Simulation summary

formula & symmetry & case & functional & remark & result & measured \\
\hline
rhombohedral CaCuF$_6$ & #148 & +0.8% biaxial strain in the (0001) plane & r2SCAN & - & spin polarization around the Fermi energy 100 %; highest spin magnetic moment among all atomic sites 0.656 Bohr magnetons; strain energy 0.264 meV per atom; average of the two in-plane principal stresses (tension taken as positive) 0.264 GPa & - \\
orthorhombic Be$_2$Cd$_3$STe$_4$ & #44 & - & TASK & - & computed VBM–CBM gap 2.18 eV & - \\
rhombohedral La$_2$CoGe & #160 & on the lattice of La2CoSi & r2SCAN & - & electronic density of states near the Fermi level (within about 0.2 eV) 0.981 states/eV per atom; average v$_F$ 2.463 10⁵ m/s & - \\
monoclinic Sn$_3$Ge$_2$Si$_7$ & #8 & - & PBEsol & - & electronic density of states near the Fermi level (within about 0.4 eV) 0.131 states/eV per atom; Voigt–Reuss–Hill shear modulus 38.01 GPa; polycrystalline Young's modulus (Hill) 96.63 GPa; Poisson's ratio ν$_H$ in the Hill approximation 0.271; empirically predicted hardness H$_V$ 5.739 GPa; polycrystalline P-wave velocity 5.429 km s⁻¹ & - \\
monoclinic PtSeSO$_8$ & #8 & -0.8% biaxial strain in the (010) plane & rev-vdW-DF2 & - & strain energy 0.377 meV per atom; average of the two in-plane principal stresses (tension taken as positive) -0.472 GPa & - \\
MgScIrPb & F-43m & on the lattice of MgScIrSn & TASK & - & computed VBM–CBM gap 0.68 eV & - \\
tetragonal Cd$_4$HgSeTe$_4$ & #82 & -1.2% uniaxial strain along [110] & PBEsol & - & volume per atom 32.8 Å^3/atom & - \\
cubic ScZrIr$_2$ & #225 & - & r2SCAN & - & electronic density of states near the Fermi level (within about 0.2 eV) 0.766 states/eV per atom; average v$_F$ 4.978 10⁵ m/s & - \\
orthorhombic W$_3$VSe$_4$Te$_4$ & #25 & - & TM & doubtful: it includes the strain energy of another functional's geometry & enthalpy of formation -0.40 eV atom⁻¹ & - \\
rhombohedral InGa$_2$BP$_4$ & #160 & - & PBEsol & doubtful: the gap is so narrow that the bands may be crossed or inverted & computed smallest direct gap 0.115 eV & - \\
YAl2S3 & P-3m1 & - & TM & - & electronic density of states near the Fermi level (within about 0.2 eV) 0.327 states/eV per atom & - \\
orthorhombic Ca$_2$SnTe$_3$ & #71 & - & MGGAC & - & effective mass of electrons 0.16 m0 & - \\
monoclinic CaAg$_2$SiSTe$_3$ & #8 & - & AM05 & - & computed VBM–CBM gap 1.14 eV & - \\
BaSiSe3 & C2/m & - & HSE06 & - & computed VBM–CBM gap 3.11 eV & - \\
monoclinic Gd$_2$Si$_2$O$_7$ & #12 & +1.5% biaxial strain in the (100) plane & HSE06 & - & highest spin magnetic moment among all atomic sites 6.937 Bohr magnetons; strain energy 3.597 meV per atom; average of the two in-plane principal stresses (tension taken as positive) 2.854 GPa & - \\
monoclinic Cd$_3$Au$_3$Ag$_2$ & #12 & - & r2SCAN & doubtful: two programs disagree under PBEsol & volume per atom 18.4 Å^3/atom & - \\
TaRuIrAl & Pmmm & on the lattice of TaRuIrCo & SOGGA & - & electronic density of states near the Fermi level (within about 0.2 eV) 0.745 states/eV per atom; average v$_F$ 4.241 10⁵ m/s & - \\
trigonal BaSr$_2$ZnSi$_2$O$_8$ & #164 & -2.25% biaxial strain in the (11-20) plane & LDA & - & computed VBM–CBM gap 4.64 eV & - \\
monoclinic CdBiO$_2$Cl & #11 & - & PBEsol & - & static ε$_r$ 16.3 & - \\
rhombohedral Sr$_3$CaN$_2$F$_2$ & #166 & - & vdW-DF3-opt1 & - & computed smallest direct gap 1.359 eV & - \\
calcium gold nitride Ca3AuN & Pm-3m & +2.4% uniaxial strain along [001] & HSE12s & - & volume per atom 22.9 Å^3/atom & unstrained Ca3AuN (Pm-3m): volume = 22.42 Å³/atom (diffraction) \\
MgCaRh2Ge2 & P4mm & - & vdW-DF2 & - & computed VBM–CBM gap 0.00 eV & - \\
beta-Ti3Au & Pm-3n & - & HSE06 & doubtful: it includes the strain energy of another functional's geometry & enthalpy of formation -0.34 eV atom⁻¹ & - \\
tetragonal BaMg$_2$Au$_2$ & #139 & - & PET-MAD-S 1.6 (machine-learned potential) & - & incompressibility 49 GPa & - \\
tetragonal Cu$_2$GaZn$_3$ & #115 & on the lattice of Cu2GaAl3 & PBEsol & - & electrical resistivity at 300 K 6.6 μΩ-cm & - \\
Cs2TeS2 & Cmc21 & - & PET-OMat-S (machine-learned potential) & - & volume per atom 39.0 Å^3/atom & - \\
orthorhombic Sc$_3$AlSi$_2$ & #71 & +1.12% shear strain between [100] and [010] & r2SCAN & without LO-TO splitting & highest Γ-point phonon frequency 376 cm⁻¹ & - \\
Ba2Zn & Amm2 & - & HSE06 & - & electronic density of states near the Fermi level (within about 0.2 eV) 0.770 states/eV per atom; average v$_F$ 3.536 10⁵ m/s & - \\
monoclinic Zr$_2$Co$_2$NiPd & #12 & - & PBEsol & - & electronic density of states near the Fermi level (within about 0.2 eV) 1.151 states/eV per atom; Voigt–Reuss–Hill shear modulus 89.46 GPa; polycrystalline Young's modulus (Hill) 232.8 GPa; Poisson's ratio ν$_H$ in the Hill approximation 0.301; polycrystalline P-wave velocity 5.876 km s⁻¹; isotropic aggregate V$_S$ 3.136 km s⁻¹ & - \\
tetragonal W$_2$GeSi$_3$ & #129 & - & PBEsol & - & electronic density of states near the Fermi level (within about 0.4 eV) 0.163 states/eV per atom; Voigt–Reuss–Hill shear modulus 185.5 GPa; polycrystalline Young's modulus (Hill) 435.1 GPa; C11 476.9 GPa; C12 66.82 GPa; C13 102.0 GPa & - \\
orthorhombic CuIrGeS$_4$ & #74 & - & HSE06 & - & computed VBM–CBM gap 1.36 eV & - \\
ZnMoO4 & P2/c & - & LC-ωPBE & without LO-TO splitting & highest Γ-point phonon frequency 966 cm⁻¹ & highest zone-centre phonon = 878 cm⁻¹ (powder, FT-Raman) \\